Formula & Symmetry & Case & Method & Remark & Result & lab value \\
\hline
Al₆ZnSiN₈ & Pm, monoclinic & point defect V_{Al}⁰ (site 1 of 4), 32 atoms per supercell, pure elements as reference & r2SCAN & doubtful: it includes the strain energy of another functional's geometry & E_f 9.15 eV & - \\
rocksalt zirconium nitride & Fm-3m, cubic & - & optB88-vdW & - & mean density of states in a window of roughly ±0.2 eV centred on EF 0.333 states/eV per atom; average band velocity magnitude at EF 10.25 10⁵ m/s & - \\
(110) TaZrC₂ surface & P4/mmm, tetragonal & thickness t = 9.2 Å & PBEsol & - & mean density of states in a window of roughly ±0.2 eV centred on EF 0.229 states/eV per atom & - \\
(001) B20 ruthenium monosilicide surface & - & thickness t = 7.0 Å & HSE06 & - & calculated VBM–CBM gap 0.00 eV & bulk RuSi (P213): band gap = 0.26 eV (electrical transport) \\
Pb₂SnSi₃Ge₆ & P31m, trigonal & - & MACE-MPA-0+D3(BJ) (machine-learned potential) & - & C44 25.00 GPa; Poisson's ratio from the Hill-averaged bulk and shear moduli 0.305; aggregate compressional wave velocity VP 4.040 km/s; transverse wave speed cT in a polycrystalline solid 2.138 km/s; θD from elastic constants 242.4 K & - \\
beta-lead(II) oxide & - & ultrathin sheet, layer count 3 & LDA & - & electron affinity χ 2.86 eV & - \\
(010) ordered GaAs₀.₅P₀.₅ surface & Cm, monoclinic & thickness t = 5.9 Å & PBEsol & - & IP 5.49 eV & - \\
sodium sulfide & - & (111) slab, roughly 11 Å in thickness, outermost Na sites occupied by Li & PBE+D3(BJ) & - & calculated VBM–CBM gap 2.79 eV & - \\
Cd2SeS & P-4m2 & - & r2SCAN & - & mean atomic volume 27.1 Å³/atom & - \\
ZnMnS₂ & P3m1, trigonal & point defect Sn_{Mn}, site fraction 1/9 & PBEsol0 & not the ground state & calculated widest band gap in the vicinity of the Fermi level 2.849 eV; calculated HOMO-LUMO gap 2.849 eV; net μ_spin per cell 40 Bohr magnetons; maximum local spin moment 4.478 Bohr magnetons & - \\
Al₅AgS₈ & F-43m, cubic & point defect V_{S}⁰ (next to 4 Al), 28 atoms/cell & r²SCAN+D3(BJ) & - & calculated widest band gap in the vicinity of the Fermi level 1.504 eV; calculated HOMO-LUMO gap 1.504 eV & - \\
Sn₂Ni₃Sb₂ & C2/m, monoclinic & - & PET-OMat-S (machine-learned potential) & - & minimum optical phonon frequency ω_min at the Γ point (imaginary modes negative) 87.86 cm^-1 & - \\
IrMo₃O₈ & P2/m, monoclinic & - & PBEsol & doubtful: two programs disagree under PBEsol & total magnetic moment per atom 0.40 μ_B/atom & - \\
(110) AlRu₂Ti surface & P4/mmm, tetragonal & thickness t = 10.7 Å & r2SCAN & - & surface energy γ 2.59 J/m² & - \\
Zn₂BeF₆ & C222, orthorhombic & - & r2SCAN & doubtful: the cell and its end members may not have kept one structure & ΔH_mix relative to BeF₂ (P6222) and ZnF₂ (P6222) 2.155 meV per atom & - \\
tellurium-I & - & - & r2SCAN & - & calculated VBM–CBM gap 0.55 eV & band gap = 0.33 eV (hexagonal) \\